Calculated properties

| Formula | Symmetry | Functional | Remark | Heat of formation [eV/atom] | expt. |
|---|---|---|---|---|---|
| As2Ga3P | Imm2 | PBE | - | -0.37 | - |
| CoReSi2 | P2_1 | LDA | doubtful: it includes the strain energy of another functional's geometry | -0.48 | - |
| GeO16Si3Sn4 | Immm | r2SCAN+rVV10 | - | -2.21 | - |
| Ir2O8RuW | P2/m | PBE | - | -1.15 | - |
| fluorite-type platinum dialuminide | Fm-3m | r²SCAN | - | -0.98 | formation enthalpy = -252 kJ/mol (quoted from the de Boer and Pretorius compilations) |
| ZrS | P63/mmc | PET-OMat-S (machine-learned potential) | - | -1.61 | - |
| Ge2NiPt3Si2 | Pm | PBE | - | -0.54 | - |
| C3NbTa2 | Immm | LDA | doubtful: it includes the strain energy of another functional's geometry | -0.66 | - |
| N2NbTa | P-6m2 | PET-OMAD-S (machine-learned potential) | - | -1.32 | - |
| Sn2Ge3CSi4 | Cm | LDA | doubtful: it includes the strain energy of another functional's geometry | 0.29 | - |
| CuNiSe2 | P3m1 | PBE | doubtful: it includes the strain energy of another functional's geometry | -0.11 | - |
| FeB-type titanium monosilicide | Pnma | PBEsol | doubtful: it includes the strain energy of another functional's geometry | -0.85 | formation enthalpy = -159 kJ/mol |